Crystal, Symmetry, Case, Method, Remark, Highest Γ-point phonon frequency [cm⁻¹], observed
cubic PbS2, No. 227, on the lattice of SnS2, hybrid DFT (HSE06), without LO-TO splitting, 305, -
tetragonal SrZnPdGe2, No. 119, -, PET-MAD-S 1.6 (machine-learned potential), without LO-TO splitting, 204, -
orthorhombic Mg4SnTe5, No. 71, -, DFT (r2SCAN), without LO-TO splitting, 237, -
rhombohedral TiTaMo2O6, No. 146, on the lattice of TiVMo2O6, CHGNet 0.3.0 (machine-learned potential), doubtful: it relaxed to a cell whose proportions differ from the given one's by over 8%; without LO-TO splitting, 498, -
monoclinic Ba9Te2Se, No. 12, -, DFT (PBEsol), without LO-TO splitting, 120, -
cubic ScPdAg4, No. 216, -, hybrid DFT (HSE06), without LO-TO splitting, 284, -
Y2C electride, -, -0.8% biaxial strain in the (0001) plane, BEEF-vdW, without LO-TO splitting, 388, -
cinnabar HgTe, -, +3.6% shear strain between [11-20] and [0001], DFT (PBEsol), without LO-TO splitting, 168, "HgTe (zinc blende, F-43m): highest zone-centre phonon 116 cm⁻¹ (film, 1.5 K, resonant Raman scattering)"